compound & symmetry & system & theory & remark & result & experimental value \\
\hline
Li$_{3}$NpSe$_{4}$ & No. 69 & - & PBEsol+U & - & computed band gap 0.0 eV & - \\
C$_{14}$H$_{10}$N$_{4}$O$_{4}$ & No. 2 & at 0.5 GPa & HSE06+D3 & - & mean electron mass 3.78 electron masses & - \\
Ba2MnO3 & P-3m1 & at 4 GPa & HSE06 & doubtful: two programs disagree under PBEsol & lattice constant a 3.593 Å & - \\
GeS$_{4}$Sc$_{5}$Se & No. 12 & +1.2% biaxial strain in the (010) plane & r2SCAN & - & lattice constant a 12.05 Å; lattice constant b 5.240 Å; lattice constant c 7.608 Å; density 3.679 g/cm³; mean distance to the nearest neighbour 2.625 Å; shortest distance from Se to its first shell of neighbours 2.654 Å & - \\
Ge$_{2}$N$_{8}$Si$_{3}$Sn & No. 9 & - & PBEsol & - & static permittivity 10 & - \\
RuTi$_{2}$ & No. 164 & - & HSE06 & - & density of states within about 0.2 eV of the Fermi level 0.420 states/eV per atom; spin polarisation near the Fermi level 20.31 %; largest spin moment on one atom 1.427 μB & - \\
ordered Mg$_{0.25}$Cd$_{0.75}$Te & No. 115 & - & LDA & - & volume 33 Å³ per atom & - \\
Co$_{4}$NbW$_{2}$ & No. 107 & - & PET-OMat-S (machine-learned potential) & - & volume 13 Å³ per atom & - \\
C$_{3}$GaGe$_{2}$NSi & No. 6 & - & r2SCAN & - & volume 11 Å³ per atom & - \\
V10Cr & C2/m & - & PBEsol & - & volume 13 Å³ per atom & - \\
In$_{2}$Li$_{3}$ & No. 166 & -0.5% biaxial strain in the (0001) plane & PBEsol & - & volume 18 Å³ per atom & unstrained In2Li3 (R-3m): volume = 19.18 Å³/atom (diffraction) \\
Sr3As2 & P-3m1 & - & PBEsol & - & hole mass (harmonic mean over directions) 0.256 m_e & - \\
Pd$_{2}$Sn$_{3}$ & No. 164 & - & LDA & doubtful: it includes the strain energy of another functional's geometry & energy of formation -0.3 eV per atom & - \\
Ti2Nb4Mo8AlAg & C2/m & +1.6% uniaxial strain along [100] & HSE06 & - & density of states within about 0.4 eV of the Fermi level 0.746 states/eV per atom; energy relative to the unstrained cell 2.886 meV/atom; uniaxial stress, positive in tension 3.432 GPa & - \\
Fe$_{3}$Ni & No. 10 & - & PBEsol+SOC & - & density of states within about 0.2 eV of the Fermi level 1.016 states/eV per atom; largest spin moment on one atom 2.452 μB; largest orbital moment on one atom, in size 0.049 μB & - \\
Pd$_{6}$Si & No. 123 & at 6 GPa & GFN1-xTB (tight binding) & - & volume 15 Å³ per atom & - \\